Simulation summary

formula  space group  system  theory  calculated band gap [eV]  experiment
monoclinic AlIn$_3$P$_4$  Cm  -  GGA-PBEsol  1.13  AlIn3P4 (alloy, P63mc): band gap = 2.05 eV (nanostructure, 300 K, cathodoluminescence)
trigonal Ba$_2$O$_9$PbSrZr$_2$  P$\bar{3}$m1  -  evGW@r2SCAN  5.05  -
AgPbSeF  P4/nmm  -1% biaxial strain in the (001) plane  HSE  1.99  -
tetragonal Ag$_2$LaO$_4$  I4$_1$/a  -  HSE  0.00  -
monoclinic BiSbSeTe$_2$  C2  -  B3LYP  0.90  -
tetragonal C$_4$H$_8$I$_4$Sn  P$\bar{4}$2$_1$c  biaxially strained by +1.5% in the (110) plane, cell otherwise fixed  r2SCAN+D3(BJ)  3.35  -
monoclinic Cu$_3$Ni$_3$Sn$_2$  Pm  biaxially strained by -2.4% in the (010) plane  GGA-PBEsol  0.00  -
V2Ru3Ir3  R-3m  +3.6% shear strain between [0001] and [11-20]  HSE12s  0.00  -